Computed values

LiSiNO [#29] by HSE06@PBE → calculated band gap 6.86 eV
bridgmanite (MgSiO3) [#62], (001) slab, 4.8 Å slab by HSE06@PBE → calculated band gap 5.17 eV [experimental value: bulk MgSiO3 (enstatite, Pbca): band gap 8.8 eV (300 K, normal-incidence specular reflectance)]
Ga4AlAs5 [I-4] by GGA-PBEsol → calculated band gap 0.33 eV [experimental value: Al0.2Ga0.8As (alloy, F-43m): band gap 1.7 eV (film, host layers of quantum well solar cell)]
3R-MoSSe [R3m], sheet, 2 layers by HSE → calculated band gap 1.43 eV [experimental value: MoSSe (Janus 1H monolayer, P3m1): optical gap 1.75 eV (monolayer, 77 K, photoluminescence)]